DFT results

We ran DFT (LDA) on a neutral S antisite on the Se site (S_Se) (site 2 of 3) in Zn7SSe6 (space group Imm2) (28-atom supercell, referenced to the pure elements) (remark: doubtful: it includes the strain energy of another functional's geometry) and found that its defect formation energy is -0.34 eV.

When BaPd2Sb2 (space group P4/nmm) is calculated with DFT (r2SCAN), the volume is 24.6 Å³ per atom.

We ran WC on Nb3Au (space group Pm-3n) and found that its density of states within about 0.4 eV of the Fermi level is 1.165 states/eV per atom.

We ran DFT (r2SCAN) on IrRh5Co8 (space group C2) and found that its net moment is 1.45 μB per atom.

When zirconium(IV) molybdate (space group Pmn2_1) is calculated with DFT (r2SCAN), the energy of formation is -2.58 eV per atom.

We ran DFT (r2SCAN) on the (010) monoclinic wolframite-type cupric tungstate surface (thickness t = 5.5 Å) (remark: not the ground state) and found that its largest spin moment on one atom is 0.685 μB.

We ran hybrid DFT (HSE06) on the (110) surface of FeF2 (space group C2/m) (12.0 Å film) (remark: not the ground state) and found that its electron affinity is 2.46 eV.

When TlTaF6 (space group Fm-3m) is calculated with hybrid DFT (HSE06), the energy of formation is -3.12 eV per atom.

When a neutral Ca antisite on the Au site (Ca_Au) in Ca-Au-Bi compound CaAuBi (space group R-3m) (24-atom supercell) is calculated with vdW-DF3-opt1, the density of states within about 0.4 eV of the Fermi level is 0.282 states/eV per atom.

When VAu4 (I4/m) is measured, the ordered moment is 1 μB (for V, pulsed-field magnetization). We ran DFT (LDA) on VAu4 (space group Fmmm) and found that its density of states within about 0.4 eV of the Fermi level is 0.708 states/eV per atom and its largest spin moment on one atom is 1.420 μB.

When Au substituting for Zr in 1T-ZrTe2 (space group P-3m1) (1 in 9) is calculated with hybrid DFT (HSE06) (remark: doubtful: it includes the strain energy of another functional's geometry), the substitution energy is 4.17 eV.

We ran DFT (r2SCAN) on Cu2ZrTeS2 (space group C2/m) (remark: doubtful: the gap is so narrow that the bands may be inverted) and found that its mean electron mass is 0.39 electron masses.

When the titanium rhodium phosphide TiRhP (space group P-62m) is calculated with hybrid DFT (HSE06), the density of states within about 0.2 eV of the Fermi level is 0.312 states/eV per atom.

When the (110) surface of LaTa2Ru3 (space group P4/mmm) (4.4 Å film) is calculated with r2SCAN+SOC (remark: doubtful), the density of states within about 0.2 eV of the Fermi level is 0.760 states/eV per atom.

We ran DFT-PBEsol on the V-Cr-Mo-In compound V6CrMo4In (space group Imm2) and found that its longitudinal speed of sound in a polycrystal is 6.114 km/s, its transverse speed of sound in a polycrystal is 2.927 km/s and its elastic Debye temperature is 405.9 K.

We ran r2SCAN+rVV10 on Ni replacing Ga (Ni_Ga) in zinc-blende gallium(III) antimonide (substitution level 1/16) (remark: doubtful: the moment doesn't fit the electron count, so bands are partly filled on this k-mesh) and found that its net spin moment of the cell is 1.889 μB and its largest spin moment on one atom is 0.881 μB.

When La6C2BiSb (space group Fm-3m) is calculated with DFT (r2SCAN), the transverse speed of sound in a polycrystal is 2.401 km/s and the elastic Debye temperature is 260.5 K.

We ran SevenNet-0 (machine-learned potential) on Ba8Zn3HgAs2P6 (space group P1) and found that its volume is 32.0 Å³ per atom.

We ran rev-vdW-DF2 on a neutral Pt-on-Pd antisite (next to 2 Mg, 8 Pd and 2 Pt) in Mg2Pt3Pd8 (space group P-1) (26-atom cell, from the pure elements) (remark: doubtful: it includes the strain energy of another functional's geometry) and found that its defect formation energy is 0.01 eV.

We ran vdW-DF2 on a 2D sheet of Bi5SbS2Te7 (space group Cm) (number of layers: 2) and found that its electron affinity is 4.81 eV.

When a neutral Ag monovacancy (V_Ag) in Ca-Ag-In compound Ca2AgIn8 (space group P4/mmm) (44-atom supercell, referenced to the pure elements) is calculated with PET-MAD-S 1.6 (machine-learned potential), the defect formation energy is 0.36 eV.

We ran PET-OMat-S (machine-learned potential) on the titanium rhodium silicide Ti2RhSi2 (space group C2/m) (remark: without LO-TO splitting) and found that its top optical phonon is 476 cm⁻¹.

We ran DFT-PBEsol on the (10-11) facet of Pt-Zn compound Pt3Zn2 (space group R-3m) (thickness t = 9.7 Å) and found that its density of states within about 0.2 eV of the Fermi level is 0.611 states/eV per atom.

When the Y-Co-Sn compound YCo4Sn6 (space group I-42m) is calculated with DFT (r2SCAN), the lattice constant a is 6.667 Å, the lattice constant c is 9.315 Å, the density is 8.317 g/cm³, the mean distance to the nearest neighbour is 2.565 Å and the mean distance from Co to its 8 nearest neighbours is 2.616 Å.